DFT results

[Boltzmann equation in r2SCAN+rVV10] Sb2TeCl in R-3m, #166: relative coherence contribution to the lattice thermal conductivity at 300 K (BTE, r2SCAN) = 8.32 %, ratio of largest to smallest principal lattice thermal conductivity at 300 K from the phonon Boltzmann equation at the r²SCAN level = 5.52, 300 K lattice thermal conductivity (LTC) in the lowest-κ direction from r2SCAN Boltzmann transport calculations = 0.42 W m⁻¹ K⁻¹, mean relative phonon linewidth at 300 K (BTE, r2SCAN) = 4.45 %, isotropically averaged lattice contribution to the thermal conductivity at 300 K (vdW-corrected r2SCAN) = 1.7 W m⁻¹ K⁻¹
[Boltzmann equation in r2SCAN+D4] GaTe in R3m: relative coherence contribution to the lattice thermal conductivity at 300 K (BTE, r2SCAN) = 0.16 %, isotropically averaged lattice contribution to the thermal conductivity at 300 K (vdW-corrected r2SCAN) = 12.8 W m⁻¹ K⁻¹, mean relative phonon linewidth at 300 K (BTE, r2SCAN) = 0.62 %, 300 K lattice thermal conductivity (LTC) in the lowest-κ direction from r2SCAN Boltzmann transport calculations = 1.38 W m⁻¹ K⁻¹, ratio of largest to smallest principal lattice thermal conductivity at 300 K from the phonon Boltzmann equation at the r²SCAN level = 13.47; vs expt.: GaTe (C2/m): thermal conductivity 8 W/(m K) (single crystal, 300 K, laser flash)
[Boltzmann equation in r2SCAN+rVV10] orthorhombic InS: relative coherence contribution to the lattice thermal conductivity at 300 K (BTE, r2SCAN) = 2.00 %, ratio of largest to smallest principal lattice thermal conductivity at 300 K from the phonon Boltzmann equation at the r²SCAN level = 2.35, 300 K lattice thermal conductivity (LTC) in the lowest-κ direction from r2SCAN Boltzmann transport calculations = 3.38 W m⁻¹ K⁻¹, mean relative phonon linewidth at 300 K (BTE, r2SCAN) = 1.90 %, average lattice thermal conductivity at 300 K from the Boltzmann transport equation with r2SCAN = 5.66 W m⁻¹ K⁻¹
[Boltzmann equation in r2SCAN+rVV10] ZnAlSbSe in R3m: relative coherence contribution to the lattice thermal conductivity at 300 K (BTE, r2SCAN) = 0.82 %, ratio of largest to smallest principal lattice thermal conductivity at 300 K from the phonon Boltzmann equation at the r²SCAN level = 1.10, 300 K lattice thermal conductivity (LTC) in the lowest-κ direction from r2SCAN Boltzmann transport calculations = 9.03 W m⁻¹ K⁻¹, mean relative phonon linewidth at 300 K (BTE, r2SCAN) = 1.33 %, isotropically averaged lattice contribution to the thermal conductivity at 300 K (vdW-corrected r2SCAN) = 9.34 W m⁻¹ K⁻¹
[Boltzmann equation in r2SCAN] Cu2MgIn2S5 in Cm: relative coherence contribution to the lattice thermal conductivity at 300 K (BTE, r2SCAN) = 2.64 %, ratio of largest to smallest principal lattice thermal conductivity at 300 K from the phonon Boltzmann equation at the r²SCAN level = 1.22, 300 K lattice thermal conductivity (LTC) in the lowest-κ direction from r2SCAN Boltzmann transport calculations = 5.11 W m⁻¹ K⁻¹, mean relative phonon linewidth at 300 K (BTE, r2SCAN) = 2.91 %, average lattice thermal conductivity at 300 K from the Boltzmann transport equation with r2SCAN = 5.53 W m⁻¹ K⁻¹
[Boltzmann equation in r2SCAN+rVV10] chalcopyrite AlAgTe2: relative coherence contribution to the lattice thermal conductivity at 300 K (BTE, r2SCAN) = 5.58 %, ratio of largest to smallest principal lattice thermal conductivity at 300 K from the phonon Boltzmann equation at the r²SCAN level = 1.11, 300 K lattice thermal conductivity (LTC) in the lowest-κ direction from r2SCAN Boltzmann transport calculations = 1.43 W m⁻¹ K⁻¹, mean relative phonon linewidth at 300 K (BTE, r2SCAN) = 2.72 %, isotropically averaged lattice contribution to the thermal conductivity at 300 K (vdW-corrected r2SCAN) = 1.53 W m⁻¹ K⁻¹
[Boltzmann equation in r2SCAN+rVV10] ordered Mg0.5Hg0.5Te in R3m, #160: relative coherence contribution to the lattice thermal conductivity at 300 K (BTE, r2SCAN) = 5.00 %, ratio of largest to smallest principal lattice thermal conductivity at 300 K from the phonon Boltzmann equation at the r²SCAN level = 1.57, 300 K lattice thermal conductivity (LTC) in the lowest-κ direction from r2SCAN Boltzmann transport calculations = 1.13 W m⁻¹ K⁻¹, mean relative phonon linewidth at 300 K (BTE, r2SCAN) = 5.80 %, average lattice thermal conductivity at 300 K from the Boltzmann transport equation with r2SCAN = 1.56 W m⁻¹ K⁻¹
[Boltzmann equation in r2SCAN] NiSi3P4 in I-42m: relative coherence contribution to the lattice thermal conductivity at 300 K (BTE, r2SCAN) = 0.27 %, ratio of largest to smallest principal lattice thermal conductivity at 300 K from the phonon Boltzmann equation at the r²SCAN level = 1.16, κ_lat along the lowest-conductivity axis (T = 300 K, r²SCAN) = 41.9 W m⁻¹ K⁻¹, mean relative phonon linewidth at 300 K (BTE, r2SCAN) = 0.40 %, average lattice thermal conductivity at 300 K from the Boltzmann transport equation with r2SCAN = 46.39 W m⁻¹ K⁻¹; vs expt.: thermal conductivity 10 W/(m K) (polycrystal, 300 K, PPMS thermal transport option)
[Boltzmann equation in r2SCAN] Al2TeSe4 in I4/m, #87: relative coherence contribution to the lattice thermal conductivity at 300 K (BTE, r2SCAN) = 2.09 %, ratio of largest to smallest principal lattice thermal conductivity at 300 K from the phonon Boltzmann equation at the r²SCAN level = 1.65, 300 K lattice thermal conductivity (LTC) in the lowest-κ direction from r2SCAN Boltzmann transport calculations = 3.61 W m⁻¹ K⁻¹, mean relative phonon linewidth at 300 K (BTE, r2SCAN) = 1.35 %, average lattice thermal conductivity at 300 K from the Boltzmann transport equation with r2SCAN = 4.39 W m⁻¹ K⁻¹
[Boltzmann equation in r2SCAN] TaZn2N3 in Cmc2_1, #36: relative coherence contribution to the lattice thermal conductivity at 300 K (BTE, r2SCAN) = 0.81 %, ratio of largest to smallest principal lattice thermal conductivity at 300 K from the phonon Boltzmann equation at the r²SCAN level = 1.17, 300 K lattice thermal conductivity (LTC) in the lowest-κ direction from r2SCAN Boltzmann transport calculations = 21.49 W m⁻¹ K⁻¹, mean relative phonon linewidth at 300 K (BTE, r2SCAN) = 0.82 %, average lattice thermal conductivity at 300 K from the Boltzmann transport equation with r2SCAN = 22.86 W m⁻¹ K⁻¹, isotropically averaged lattice contribution to the thermal conductivity for a crystallite size of 20 nm at 300 K (DFT, r2SCAN) = 5.46 W m⁻¹ K⁻¹
[Boltzmann equation in r2SCAN] HfS2O8 in Pnma, #62: relative coherence contribution to the lattice thermal conductivity at 300 K (BTE, r2SCAN) = 40.61 %, mean fractional phonon linewidth ⟨Γ/ω⟩ at T = 300 K from r²SCAN = 6.2 %
[Boltzmann equation in r2SCAN] TaTlTeO6 in P312, #149: relative coherence contribution to the lattice thermal conductivity at 300 K (BTE, r2SCAN) = 7.43 %, ratio of largest to smallest principal lattice thermal conductivity at 300 K from the phonon Boltzmann equation at the r²SCAN level = 6.52, 300 K lattice thermal conductivity (LTC) in the lowest-κ direction from r2SCAN Boltzmann transport calculations = 0.46 W m⁻¹ K⁻¹, mean relative phonon linewidth at 300 K (BTE, r2SCAN) = 2.82 %, r2SCAN direction-averaged lattice thermal conductivity κL at 300 K = 2.1 W m⁻¹ K⁻¹
[Boltzmann equation in r2SCAN] Zn2Ge2AsP3 in C2: relative coherence contribution to the lattice thermal conductivity at 300 K (BTE, r2SCAN) = 0.31 %, ratio of largest to smallest principal lattice thermal conductivity at 300 K from the phonon Boltzmann equation at the r²SCAN level = 1.20, 300 K lattice thermal conductivity (LTC) in the lowest-κ direction from r2SCAN Boltzmann transport calculations = 25.76 W m⁻¹ K⁻¹, mean relative phonon linewidth at 300 K (BTE, r2SCAN) = 0.70 %, average lattice thermal conductivity at 300 K from the Boltzmann transport equation with r2SCAN = 28.03 W m⁻¹ K⁻¹
[Boltzmann equation in r2SCAN] orthorhombic MgGeN2 in Pna2_1, #33: relative coherence contribution to the lattice thermal conductivity at 300 K (BTE, r2SCAN) = 0.40 %, ratio of largest to smallest principal lattice thermal conductivity at 300 K from the phonon Boltzmann equation at the r²SCAN level = 1.08, 300 K lattice thermal conductivity (LTC) in the lowest-κ direction from r2SCAN Boltzmann transport calculations = 62.53 W m⁻¹ K⁻¹, mean relative phonon linewidth at 300 K (BTE, r2SCAN) = 0.41 %, average lattice thermal conductivity at 300 K from the Boltzmann transport equation with r2SCAN = 65.42 W m⁻¹ K⁻¹, isotropically averaged lattice contribution to the thermal conductivity for a crystallite size of 20 nm at 300 K (DFT, r2SCAN) = 10.1 W m⁻¹ K⁻¹
[Boltzmann equation in r2SCAN] BeYKF6 in P2_1/m, #11: relative coherence contribution to the lattice thermal conductivity at 300 K (BTE, r2SCAN) = 40.35 %, ratio of largest to smallest principal lattice thermal conductivity at 300 K from the phonon Boltzmann equation at the r²SCAN level = 1.50, 300 K lattice thermal conductivity (LTC) in the lowest-κ direction from r2SCAN Boltzmann transport calculations = 1.01 W m⁻¹ K⁻¹, mean relative phonon linewidth at 300 K (BTE, r2SCAN) = 7.15 %, r2SCAN direction-averaged lattice thermal conductivity κL at 300 K = 1.24 W m⁻¹ K⁻¹
[Boltzmann equation in r2SCAN] InCdPSe in R3m, #160: relative coherence contribution to the lattice thermal conductivity at 300 K (BTE, r2SCAN) = 0.48 %, ratio of largest to smallest principal lattice thermal conductivity at 300 K from the phonon Boltzmann equation at the r²SCAN level = 1.13, 300 K lattice thermal conductivity (LTC) in the lowest-κ direction from r2SCAN Boltzmann transport calculations = 9.82 W m⁻¹ K⁻¹, mean relative phonon linewidth at 300 K (BTE, r2SCAN) = 1.43 %, average lattice thermal conductivity at 300 K from the Boltzmann transport equation with r2SCAN = 10.66 W m⁻¹ K⁻¹
[Boltzmann equation in r2SCAN+rVV10] BeAg2SiTe4 in I-4, #82: relative coherence contribution to the lattice thermal conductivity at 300 K (BTE, r2SCAN) = 6.00 %, ratio of largest to smallest principal lattice thermal conductivity at 300 K from the phonon Boltzmann equation at the r²SCAN level = 1.21, 300 K lattice thermal conductivity (LTC) in the lowest-κ direction from r2SCAN Boltzmann transport calculations = 1.32 W m⁻¹ K⁻¹, mean relative phonon linewidth at 300 K (BTE, r2SCAN) = 2.70 %, average lattice thermal conductivity at 300 K from the Boltzmann transport equation with r2SCAN = 1.50 W m⁻¹ K⁻¹, average κ_lat (r2SCAN+vdW, 300 K, grain size 20 nm) = 0.662 W m⁻¹ K⁻¹
[Boltzmann equation in r2SCAN] spinel Al2ZnSe4: relative coherence contribution to the lattice thermal conductivity at 300 K (BTE, r2SCAN) = 5.18 %, ratio of largest to smallest principal lattice thermal conductivity at 300 K from the phonon Boltzmann equation at the r²SCAN level = 1.00, κ_lat along the lowest-conductivity axis (T = 300 K, r²SCAN) = 8.10 W m⁻¹ K⁻¹, mean relative phonon linewidth at 300 K (BTE, r2SCAN) = 1.90 %, average lattice thermal conductivity at 300 K from the Boltzmann transport equation with r2SCAN = 8.15 W m⁻¹ K⁻¹
[Boltzmann equation in r2SCAN] In2Ba2Se5 in Pbca, #61: relative coherence contribution to the lattice thermal conductivity at 300 K (BTE, r2SCAN) = 25.66 %, mean relative phonon linewidth at 300 K (BTE, r2SCAN) = 2.06 %
[Boltzmann equation in r2SCAN] scheelite ZrGeO4: relative coherence contribution to the lattice thermal conductivity at 300 K (BTE, r2SCAN) = 2.94 %, ratio of largest to smallest principal lattice thermal conductivity at 300 K from the phonon Boltzmann equation at the r²SCAN level = 1.59, 300 K lattice thermal conductivity (LTC) in the lowest-κ direction from r2SCAN Boltzmann transport calculations = 9.51 W m⁻¹ K⁻¹, mean relative phonon linewidth at 300 K (BTE, r2SCAN) = 1.10 %, average lattice thermal conductivity at 300 K from the Boltzmann transport equation with r2SCAN = 13.26 W m⁻¹ K⁻¹, isotropically averaged lattice contribution to the thermal conductivity for a crystallite size of 20 nm at 300 K (DFT, r2SCAN) = 5.69 W m⁻¹ K⁻¹
[Boltzmann equation in r2SCAN+rVV10] ordered Mg0.5Zn0.5Te in P-4m2, #115: relative coherence contribution to the lattice thermal conductivity at 300 K (BTE, r2SCAN) = 0.38 %, ratio of largest to smallest principal lattice thermal conductivity at 300 K from the phonon Boltzmann equation at the r²SCAN level = 1.17, κ_lat along the lowest-conductivity axis (T = 300 K, r2SCAN+rVV10) = 10.6 W m⁻¹ K⁻¹, mean relative phonon linewidth at 300 K (BTE, r2SCAN) = 0.93 %, average lattice thermal conductivity at 300 K from the Boltzmann transport equation with r2SCAN = 11.81 W m⁻¹ K⁻¹
[Boltzmann equation in r2SCAN+rVV10] Rb2SiP2 in Ibam, #72: relative coherence contribution to the lattice thermal conductivity at 300 K (BTE, r2SCAN) = 4.05 %, ratio of largest to smallest principal lattice thermal conductivity at 300 K from the phonon Boltzmann equation at the r²SCAN level = 5.09, 300 K lattice thermal conductivity (LTC) in the lowest-κ direction from r2SCAN Boltzmann transport calculations = 0.96 W m⁻¹ K⁻¹, mean relative phonon linewidth at 300 K (BTE, r2SCAN) = 2.38 %, isotropically averaged lattice contribution to the thermal conductivity at 300 K (vdW-corrected r2SCAN) = 2.38 W m⁻¹ K⁻¹
[Boltzmann equation in r2SCAN] BiNdO2Cl2 in P4mm, #99: relative coherence contribution to the lattice thermal conductivity at 300 K (BTE, r2SCAN) = 4.07 %, ratio of largest to smallest principal lattice thermal conductivity at 300 K from the phonon Boltzmann equation at the r²SCAN level = 3.86, 300 K lattice thermal conductivity (LTC) in the lowest-κ direction from r2SCAN Boltzmann transport calculations = 1.17 W m⁻¹ K⁻¹, mean fractional phonon linewidth ⟨Γ/ω⟩ at T = 300 K from r²SCAN = 2.3 %, average lattice thermal conductivity at 300 K from the Boltzmann transport equation with r2SCAN = 3.41 W m⁻¹ K⁻¹
[Boltzmann equation in r2SCAN] Sn2Ga2Ca3GeO12 in I4_1/acd, #142: relative coherence contribution to the lattice thermal conductivity at 300 K (BTE, r2SCAN) = 12.51 %, mean relative phonon linewidth at 300 K (BTE, r2SCAN) = 1.29 %